Calculated properties

At the DFT (LDA) level, La2YC3O9F3 (space group Amm2) (remark: doubtful: it includes the strain energy of another functional's geometry) shows an energy of mixing from LaCO3F and YCO3F in the P-62m structure of 7.048 meV/atom.
At the DFT (LDA) level, AuAgCl6 (space group R-3) (biaxially strained by -1% in the (0001) plane) (remark: without LO-TO splitting) shows a highest zone-center phonon frequency of 306 cm⁻¹.
Measurements on ScVO4 (I41/amd) find an optical gap of 3.49 eV (77 K, lowest band of the luminescence excitation spectrum). At the M08-SO level, ScVO4 (space group Cmcm) shows a calculated band gap of 7.89 eV.
At the SCAN level, PtCoO2 delafossite (remark: doubtful: the average over energy may be far from the value at the Fermi level itself, and can even change the other way) shows a density of states within about 0.2 eV of the Fermi level of 0.128 states/eV per atom.
According to DFT-r2SCAN, MgLaCuGa2 (space group I-4m2) has a volume of 20.4 Å³ per atom.
According to DFT-PBEsol, TiPH (space group F-43m) has a formation energy of -0.17 eV per atom.
According to DFT-HSE06, TiRhSi (space group P63/mmc) has a density of states within about 0.2 eV of the Fermi level of 0.422 states/eV per atom, a shear modulus (Hill average) of 69.82 GPa, a Young's modulus (Hill average) of 188.6 GPa, an elastic constant C11 of 368.5 GPa, an elastic constant C12 of 172.4 GPa and an elastic constant C13 of 137.1 GPa.
At the vdW-DF3-opt2 level, InGaS3 (space group P6_3/mmc) (remark: without LO-TO splitting) shows a highest zone-center phonon frequency of 361 cm⁻¹.
At the DFT-PBEsol level, TaVMn2 (space group Cmmm) (remark: doubtful: it relaxed to a cell whose proportions differ from the given one's by over 8%) shows a volume of 12.7 Å³ per atom.
According to DFT-PBEsol, Cd4SeTe3 (space group P4/mmm) (remark: without LO-TO splitting) has a highest zone-center phonon frequency of 139 cm⁻¹.
At the PET-OMAD-S (machine-learned potential) level, HfRu2TiO8 (space group Cmm2) shows a shear modulus (Hill average) of 80.42 GPa, a Young's modulus (Hill average) of 216.9 GPa, a Poisson's ratio (Hill average) of 0.349, a longitudinal speed of sound in a polycrystal of 6.989 km/s, a transverse speed of sound in a polycrystal of 3.369 km/s and an elastic Debye temperature of 509.0 K.
According to DFT-r2SCAN, Cd5S2Se3 (space group R3m) (+1% biaxial strain in the (0001) plane) has an energy relative to the unstrained cell of 1.542 meV/atom and a mean in-plane stress, positive in tension of 0.892 GPa.